When Cs3H2F [P-3m1] is calculated with DFT (PBEsol), the calculated electronic band gap is 2.64 eV.
When PdNiSn [P4/nmm] is calculated with DFT (PBEsol), the calculated electronic band gap is 0.00 eV.
Measurements on unstrained ZnS (2H, P63mc) find a band gap of 3.91 eV (2 K, gap at Gamma). We ran GLLB-SC on wurtzite ZnS (-0.8% uniaxial strain along [11-20]) and found that its calculated electronic band gap is 3.69 eV.
Experimentally, GeSe2 (amorphous) has an optical gap of 2.24 eV (298 K, approximate). When GeSe2 [I4_1/amd] is calculated with HISS, the calculated electronic band gap is 0.00 eV.
We ran HSE06 hybrid DFT on ZrTiZn [I4mm] (on the lattice of ZrTiAg) and found that its calculated electronic band gap is 0.00 eV.
When the calcium iron oxide CaFeO4 [I-4] (on the lattice of CaRuO4) is calculated with r2SCAN meta-GGA, the calculated electronic band gap is 1.40 eV.
When Sc3SbSe2Te4 [R3m] is calculated with HSE06+D3(BJ), the calculated electronic band gap is 0.37 eV.
Experimentally, CaMoO4 (I41/a) has a band gap of 4.5 eV (tetragonal scheelite, single crystal, optical absorption). We ran vdW-DF2 on scheelite-type CaMoO4 [I41/a] and found that its calculated electronic band gap is 3.16 eV.
We ran DFT (PBEsol) on Cd2ZnSeS2 [Cmc2_1] and found that its calculated electronic band gap is 1.13 eV.
Measurements on GaP0.5As0.5 (alloy, F-43m) find a band gap of 2.0 eV (300 K). We ran HISS on ordered GaP0.5As0.5 [P3m1] and found that its calculated electronic band gap is 1.98 eV.
We ran DSH on Rb2Na2SeTe [P4mm] (on the lattice of Cs2Na2SeTe) and found that its calculated electronic band gap is 3.34 eV.
We ran DFT-LDA on the rubidium rhenium oxide Rb3ReO4 [I-42m] (on the lattice of Cs3ReO4) and found that its calculated electronic band gap is 1.77 eV.
When the manganese zinc selenide MnZn3Se4 [P-42m] is calculated with r2SCAN+rVV10, the calculated electronic band gap is 1.79 eV.
In the lab, CaCl2 (Pnnm) shows a band gap of 10.5 eV (single crystal, XPS and quantum yield). We ran HSE06+D3(BJ) on the calcium chloride CaCl2 [R-3m] and found that its calculated electronic band gap is 6.69 eV.
When BaPbS2 [R-3m] is calculated with DFT (PBEsol), the calculated electronic band gap is 1.74 eV.
We ran WC on ZrAuZn4 intermetallic [P6/mmm] and found that its calculated electronic band gap is 0.00 eV.
We ran PBEsol0 on the lanthanum gold sulfide LaAuS3 [P2_1/m] and found that its calculated electronic band gap is 2.45 eV.
We ran HSEsol on NaBC [P63/mmc] and found that its calculated electronic band gap is 1.64 eV.
We ran DFT-LDA on ordered PbS0.5Te0.5 [Pmn2_1] and found that its calculated electronic band gap is 0.33 eV.
We ran r2SCAN meta-GGA on TaNbW2Mo8 intermetallic [P-1] (+2.4% biaxial strain in the (100) plane, other dimensions held) and found that its calculated electronic band gap is 0.00 eV.
When Ga3AlP2As2 [Pmm2] is calculated with DD-r2SCANH, the calculated electronic band gap is 2.06 eV.
When the silver aluminum boride AgAlB4 [Immm] is calculated with HSE06 hybrid DFT, the calculated electronic band gap is 0.00 eV.
We ran DD-RSH-CAM on the potassium rubidium bismuth fluoride K2RbBiF6 [R3] (+2% biaxial strain in the (11-20) plane) and found that its calculated electronic band gap is 9.43 eV.
We ran r2SCAN meta-GGA on L10 TaIr (+1.5% uniaxial strain along [100], other dimensions held) and found that its calculated electronic band gap is 0.00 eV.
When the lithium copper hydride LiCuH [P4/mmm] is calculated with HSE06 hybrid DFT, the calculated electronic band gap is 0.00 eV.
When the magnesium titanium carbide MgTi2C [R3m] is calculated with HSEsol, the calculated electronic band gap is 0.00 eV.
We ran r2SCAN+SOC on ScAgIn intermetallic [Pm] and found that its calculated electronic band gap is 0.00 eV.
When ordered Sn0.5Ge0.5 [R-3m] (+2% biaxial strain in the (0001) plane, other dimensions held) is calculated with DFT-LDA, the calculated electronic band gap is 0.00 eV.
When BaSr5SSe3Te2 [Cm] is calculated with HSE06 hybrid DFT, the calculated electronic band gap is 2.61 eV.
When MgZn2Te3 [P3m1] is calculated with HSE06 hybrid DFT, the calculated electronic band gap is 2.30 eV.
We ran HSE06 hybrid DFT on TiNbGa6 intermetallic [P4/mmm] (on the lattice of TiNbAl6) and found that its calculated electronic band gap is 0.00 eV.
We ran vdW-DF3-opt2 on Mg7S2Se3Te2 [R3m] (-1% biaxial strain in the (0001) plane) and found that its calculated electronic band gap is 1.26 eV.